Compound	Symmetry	System	Method	Remark	Result	measured
LaAgPb2Al	I-4m2	on the lattice of LaAgGa2Al	PBEsol	-	density of states within about 0.2 eV of the Fermi level 0.413 states/eV per atom	-
Zn3Pb3S2Se4	P3m1	-	optB88-vdW	-	volume 29.7 Å³ per atom	-
Sn4HfSe10	P-3m1	biaxially strained by +1.5% in the (0001) plane, cell otherwise fixed	HSE06@PBE	-	calculated smallest direct gap 1.623 eV	-
PbNi5Si	P4/mmm	-	WC	-	calculated band gap 0.00 eV	-
BeAs2	C2/c	-	MACE-MPA-0 (machine-learned potential)	-	volume 19.5 Å³ per atom	-
Ti2RuNiBi2	I-42d	-0.8% biaxial strain in the (001) plane	PBEsol	-	mean electron effective mass 0.90 electron masses	-
ZrHf2SiS8	P-42m	-	GAM	doubtful	hole mass (harmonic mean over directions) 1.366 m_e	-
Y4H11F	Cm	-	r2SCAN	doubtful	hole mass (harmonic mean over directions) 0.233 m_e	-
Sb3AsSeS2	Cm	-	r²SCAN+rVV10	doubtful	density of states within about 0.2 eV of the Fermi level 0.074 states/eV per atom	-
HgCd2Mg3Se6	P3m1	-	HSE06	-	volume 27.7 Å³ per atom	-
TaSi3C4	R3m	-	r2SCAN	-	calculated band gap 0.00 eV	-
TaCrSr2O6	Fm-3m	ferromagnetic	LAK	doubtful: it includes the strain energy of another functional's geometry	formation energy -3.22 eV per atom	-
TiBaP2	Cmcm	keeping the BaTiAs2 lattice	AM05	-	calculated band gap 0.00 eV	-
SnAlLaCa	Amm2	keeping the CaLaGaSn lattice	PET-MAD-S 1.6 (machine-learned potential)	-	shear modulus (Hill average) 29.72 GPa; Young's modulus (Hill average) 75.28 GPa; Poisson's ratio (Hill average) 0.266; longitudinal speed of sound in a polycrystal 4.505 km/s; transverse speed of sound in a polycrystal 2.542 km/s; elastic Debye temperature 273.1 K	-
Zn4NiPt5	P4/mmm	-	WC	doubtful	spin polarisation near the Fermi level -40.63 %	-
Zn4RhY	F-43m	-	WC	-	calculated smallest direct gap 0.786 eV	-
body-centered tetragonal In	-	+2% uniaxial strain parallel to [001]	r2SCAN	-	density of states within about 0.2 eV of the Fermi level 0.400 states/eV per atom; mean Fermi velocity 16.46 10⁵ m/s	-
Al3Cu2NiSc3	P-62m	-	vdW-DF	-	density of states within about 0.2 eV of the Fermi level 0.570 states/eV per atom	-
ZrMnLi2Se4	P2/m	opposite spins on successive (001) layers	r2SCAN	-	lattice constant a 6.676 Å; lattice constant b 3.848 Å; lattice constant c 6.745 Å; density 4.830 g/cm³; mean distance to the nearest neighbour 2.704 Å	-
Pt4BSi	C2/m	-	r²SCAN+rVV10	doubtful: it includes the strain energy of another functional's geometry	formation energy -0.49 eV per atom	-
cristobalite-type GeO2	P4_12_12	+2% uniaxial strain parallel to [100]	rVV10	-	calculated smallest direct gap 3.393 eV	unstrained GeO2 (rutile, P42/mnm): band gap 4.68 eV (10 K, optical absorption)
COSe	R3m	-	rev-vdW-DF2	-	calculated smallest direct gap 3.910 eV	-
Co2PtNi2Al5	P4/mmm	-	mBEEF	-	calculated band gap 0.00 eV	-
Al4Ga4TeSe7	P3m1	biaxially strained by +1.5% in the (0001) plane, cell otherwise fixed	r²SCAN+D3(BJ)	doubtful	hole mass (harmonic mean over directions) 0.325 m_e	-